Simulation summary

| crystal | symmetry | case | theory | result | experimental value |
|---|---|---|---|---|---|
| fluorite-type SrCl2 | Fm-3m | +3% biaxial strain in the (001) plane | PBE+D3(BJ) | computed smallest direct gap 5.258 eV | unstrained SrCl2 (Fm-3m): band gap = 7.5 eV (Cl K and L2) |
| Pt | - | - | DFT-r2SCAN | electrons' mean free path at 300 K 5.059 nm | - |